C22H14N4O4 (P-1): calculated and measured properties

Volume
- calculated, r2SCAN+rVV10: 10.1 Å³/atom
- experiment: 10.57 Å³/atom (133 K, diffraction)